| formula | space group | method | remark | V/N [Å3/atom] | experiment |
|---|---|---|---|---|---|
| ScBi<sub>2</sub>SbSe<sub>6</sub> | Cm | PET-MAD-S 1.6+D3(BJ) (machine-learned potential) | - | 27 | - |
| YScInAl intermetallic | F-43m | MACE-MPA-0 (machine-learned potential) | - | 24 | - |
| LiCd<sub>2</sub>GaSe<sub>2</sub>S<sub>2</sub> | Fmm2 | DFT-PBEsol | - | 24 | - |
| strontium bismuth hafnium oxide SrBi<sub>2</sub>HfO<sub>6</sub> | R3 | MACE-MPA-0 (machine-learned potential) | - | 16 | - |
| diniobium carbide | P-3m1 | vdW-DF2 | - | 15 | - |
| zirconium nickel silicide Zr<sub>3</sub>Ni<sub>4</sub>Si<sub>2</sub> | P-62m | DFT-PBEsol | - | 14 | - |
| MgPb<sub>3</sub>S<sub>3</sub>Se | Amm2 | DFT-r2SCAN | - | 25 | - |
| hafnium cobalt tin antimonide Hf<sub>8</sub>Co<sub>4</sub>Sn<sub>3</sub>Sb | Cm | DFT-r2SCAN | - | 19 | - |
| PdAu<sub>4</sub>Sn intermetallic | P-1 | PET-OMat-S (machine-learned potential) | - | 18 | - |
| LaPrNi<sub>4</sub>In<sub>2</sub> intermetallic | C2/m | MACE-MPA-0 (machine-learned potential) | - | 19 | - |
| Ni<sub>2</sub>CuAl<sub>4</sub> intermetallic | Amm2 | PET-OMat-S (machine-learned potential) | - | 13 | - |
| rubidium nickel hydride Rb<sub>2</sub>NiH<sub>4</sub> | I4/mmm | DFT-HSE06 | - | 20 | - |
| magnesium silver gallium selenide Mg<sub>2</sub>AgGaSe<sub>4</sub> | I-42m | DFT-PBEsol | - | 25 | - |
| RhSeI | P21/m | r2SCAN+D3(BJ) | - | 26 | - |
| CuZnCdInS<sub>4</sub> | I-4 | DFT-PBEsol | - | 21 | - |
| NbMoCo<sub>5</sub>Al intermetallic | Amm2 | HISS | doubtful: the cell isn't fully relaxed | 12 | - |
| monoclinic gallium oxide | - | DFT-r2SCAN | - | 11 | volume 10.44 Å³/atom (273 K, diffraction) |
| KSbF6 | Fm-3m | PBEsol+D3(BJ) | - | 23 | - |
| zincblende barium sulfide | - | DFT-r2SCAN | - | 44 | BaS (Fm-3m): volume 32.58 Å³/atom (diffraction) |
| Ti2TaCo | P4/mmm | EAM (force field) | - | 16 | - |
| Zn4As5P3 | P1 | PET-OMat-S+D3(BJ) (machine-learned potential) | - | 22 | - |
| InAl<sub>2</sub>NAs<sub>2</sub> | P1 | PET-OMat-S (machine-learned potential) | - | 20 | - |
| Y<sub>3</sub>Sb<sub>2</sub>S | P-3m1 | DFT-PBEsol | - | 26 | - |
| Ca<sub>3</sub>Zn<sub>2</sub>Cd<sub>2</sub> intermetallic | Immm | BEEF-vdW | - | 27 | - |
| Hf<sub>2</sub>ZrNi intermetallic | P4/mmm | PET-OMat-S (machine-learned potential) | - | 19 | - |
| gallium aluminum arsenide GaAl<sub>2</sub>As<sub>3</sub> | Pmn2<sub>1</sub> | PET-OMAD-S (machine-learned potential) | - | 23 | - |
| Ba2AuO2Br | R-3m | SevenNet-l3i5 (machine-learned potential) | - | 28 | - |
| Mo2Co3Pt4 | C2/m | DFT-PBEsol | - | 13 | - |
| rubidium europium sulfide RbEuS<sub>2</sub> | R-3m | PET-OMat-S (machine-learned potential) | - | 29 | volume 28.12 Å³/atom (293 K, diffraction) |
| Cr2Co2Ni3Pt | Fmmm | DFT-HSE06 | doubtful: the cell isn't fully relaxed | 13 | - |
| Mg4SiGe | P4/mmm | DFT-PBEsol | - | 21 | - |
| cesium thallium antimonide Cs<sub>2</sub>TlSb | P2<sub>1</sub>/m | DFT-r2SCAN | - | 50 | - |